Experiment gives BaSrZnWO6 (Fm-3m) a band gap of 3.5 eV (powder, 295 K, diffuse reflectance). Calculations on cubic BaSrZnWO6 (F-43m, No. 216) with HSE06 hybrid DFT yield a calculated band gap of 4.52 eV.
Calculations on monoclinic Li3Zn(CO3)(PO4) (P21, No. 4) with DD-RSH-CAM with spin-orbit coupling yield a calculated band gap of 9.41 eV.